{"formula": "ReO3-type CaZrF₆", "xc": "HSEsol", "computed least direct gap [eV]": 9.38, "computed band gap with spin-orbit coupling [eV]": 9.34, "density [g/cm³]": 2.67, "energy above competing phases [meV/atom]": 5}
{"formula": "CdSe", "sg": "P3221", "lab value": "CdSe (P63mc): band gap 1.73 eV (bulk), density 5.74 g/cm³ (300 K)", "xc": "HSE06+D3", "computed least direct gap [eV]": 1.52, "density [g/cm³]": 6.73, "energy above competing phases [meV/atom]": 57}
{"formula": "MgTiN₂", "sg": "No. 166", "xc": "hybrid DFT (HSE06)", "computed least direct gap [eV]": 2.57}
{"formula": "Sm₂(CN₂)₃", "sg": "No. 12", "xc": "hybrid DFT (HSE06)", "remark": "4f levels left out", "computed least direct gap [eV]": 3.72}
{"formula": "AgAl₃As₂Te₂", "sg": "No. 115", "xc": "hybrid DFT (HSE06)", "computed least direct gap [eV]": 1.66}
{"formula": "Ag2Cu2TiS4", "sg": "I-42m", "xc": "r2SCAN+rVV10", "computed least direct gap [eV]": 1.51}
{"formula": "Cu₃ScSe₃", "sg": "No. 148", "lab value": "Cu3ScSe3 (trigonal, Cu2Gd2/3Se2 type): density 6.34 g/cm³ (X-ray)", "xc": "hybrid DFT (HSE06)", "computed least direct gap [eV]": 1.91, "computed band gap with spin-orbit coupling [eV]": 1.67, "density [g/cm³]": 5.95, "energy above competing phases [meV/atom]": -10}
{"formula": "InGaS3", "sg": "P61", "lab value": "band gap 2.73 eV (imaging spectroscopic ellipsometry)", "xc": "hybrid DFT (HSE06)", "computed least direct gap [eV]": 3.22}
{"formula": "Ag₂HgGeTe₃Se", "sg": "No. 8", "xc": "hybrid DFT (HSE06)", "computed least direct gap [eV]": 0.52}
{"formula": "antiperovskite Na₃OBr", "xc": "hybrid DFT (HSE06)", "computed least direct gap [eV]": 3.38}
{"formula": "Mn₃PaO₆", "sg": "No. 1", "xc": "hybrid DFT (HSE06)", "computed least direct gap [eV]": 3.37, "computed band gap with spin-orbit coupling [eV]": 2.40}
{"formula": "CuCd₂GaTe₄", "sg": "No. 82", "xc": "HSEsol", "computed least direct gap [eV]": 1.29, "computed band gap with spin-orbit coupling [eV]": 1.03, "density [g/cm³]": 5.99, "energy above competing phases [meV/atom]": 11}
{"formula": "M'-type YTaO₄", "lab value": "optical gap 5.1 eV (at an unstated temperature, from absorption and luminescence, on a powder); YTaO4 (C2/c): band gap 5.0 eV (transmittance); YTaO4 (M' monoclinic, P2/c): density 7.55 g/cm³ (lightly doped phosphor)", "xc": "hybrid DFT (HSE06)", "computed least direct gap [eV]": 6.15, "computed band gap with spin-orbit coupling [eV]": 5.74, "density [g/cm³]": 7.53, "energy above competing phases [meV/atom]": -61}
{"formula": "CuSeCN", "sg": "No. 160", "xc": "hybrid DFT (HSE06)", "computed least direct gap [eV]": 3.25, "computed band gap with spin-orbit coupling [eV]": 3.02, "density [g/cm³]": 3.41, "energy above competing phases [meV/atom]": 328}
{"formula": "BaSrTi₂O₆", "sg": "No. 99", "lab value": "Ba0.5Sr0.5TiO3 (alloy, Pm-3m): optical gap 3.2 eV (film, spin-coated at 8000 rpm on Si, annealed at 850 C, Tauc plot from reflectance); BaSrTi2O6 (alloy, Pm-3m): smallest direct gap 3.96 eV (film, optical transmittance)", "xc": "r2SCANh", "computed least direct gap [eV]": 3.59, "computed band gap with spin-orbit coupling [eV]": 3.11, "density [g/cm³]": 5.60, "energy above competing phases [meV/atom]": 3}
{"formula": "LiCa₃OsO₆", "sg": "No. 167", "xc": "hybrid DFT (HSE06)", "computed least direct gap [eV]": 2.71}
{"formula": "ZrSe₃", "sg": "No. 11", "xc": "hybrid DFT (HSE06)", "computed least direct gap [eV]": 1.38}
{"formula": "KAlF4", "sg": "P4/mbm", "xc": "hybrid DFT (HSE06)", "computed least direct gap [eV]": 9.69}
{"formula": "Al₂HfO₅", "sg": "No. 63", "xc": "PBE0", "computed least direct gap [eV]": 7.57, "density [g/cm³]": 5.87, "energy above competing phases [meV/atom]": 87}
{"formula": "NiV₂O₄(SO₃)₂", "sg": "No. 2", "xc": "r2SCAN+U", "computed least direct gap [eV]": 1.92}
{"formula": "InSbSe", "sg": "C2/m", "xc": "hybrid DFT (HSE06)", "computed least direct gap [eV]": 0.54}
{"formula": "AgCuZnSnSe₄", "sg": "No. 82", "lab value": "AgCuZnSnSe4 (alloy, I-4): band gap 1.12 eV (film)", "xc": "HSE06+D3", "computed least direct gap [eV]": 0.94, "computed band gap with spin-orbit coupling [eV]": 0.87, "density [g/cm³]": 5.85, "energy above competing phases [meV/atom]": 15}
{"formula": "AgZn2BO4", "sg": "I-42m", "xc": "hybrid DFT (HSE06)", "computed least direct gap [eV]": 3.06, "density [g/cm³]": 6.22, "energy above competing phases [meV/atom]": 59}
{"formula": "Cu₂ZnGeSe₂S₂", "sg": "No. 31", "lab value": "Cu2ZnGeSe2S2 (alloy, I-4): band gap 1.69 eV (film, external quantum efficiency edge)", "xc": "HSE06+D3", "computed least direct gap [eV]": 1.67, "density [g/cm³]": 5.16, "energy above competing phases [meV/atom]": -1}